Computed values

Formula; Symmetry; System; experiment; Theory; V/N [Å3/atom]
tin cadmium telluride (SnCdTe2); R3m; -; -; PBE+D3(BJ); 34.9
tungsten niobium chromium nitride (W2NbCrN4); P3m1; -; -; PET-OMat-S (machine-learned potential); 10.1
Mg6BSi2; P-62m; -; -; DFT-PBE; 17.8
Sc4O4TeSe; Cmmm; -; -; DFT-PBEsol; 15.2
Ti5Al2C3; R-3m; -1.5% biaxial strain in the (0001) plane; -; PET-MAD-S 1.6 (machine-learned potential); 12.9
IrRhAl2 intermetallic; P4/mmm; under biaxial strain of -1% in the (001) plane; -; DFT-r2SCAN; 13.2
hafnium niobium oxide (Hf2NbO6); P-3m1; under biaxial strain of +3% in the (0001) plane; -; DFT-PBEsol; 10.6
cubic diamond (carbon); -; -; volume 5.67 Å³/atom (293 K, diffraction); optB88-vdW; 5.9
calcium aluminum germanide (CaAl2Ge2); P-3m1; -; volume 21.68 Å³/atom (293 K, diffraction); DFT-PBE; 21.9
C54 titanium disilicide; Fddd; uniaxial strain ε = +1.2% along [010]; unstrained TiSi2 (Fddd): volume 14.14 Å³/atom (diffraction); DFT-PBE; 14.3
calcium cadmium zinc oxide (Ca2CdZnO4); Pmm2; -; -; DFT-PBEsol; 12.4
AlBNAs; P-6m2; -; -; r2SCAN+D3(BJ); 16.8
ordered Ge0.125Si0.875; Pm; uniaxial strain ε = -1.2% along [001]; -; Tersoff (force field); 20.2
silver nitrate; R-3c; -; AgNO3 (Pbca): volume 12.97 Å³/atom (diffraction); PET-OMAD-S (machine-learned potential); 12.8
ordered Zr0.5Ti0.5O2; Pmmm; uniaxial strain ε = +2% along [001]; -; rigid-ion Morse (force field); 11.9
LaFeO3; R-3c; at 3 GPa; LaFeO3 (Pnma) at ambient pressure: volume 12.10 Å³/atom (50 K, diffraction); MACE-MPA-0 (machine-learned potential); 12.3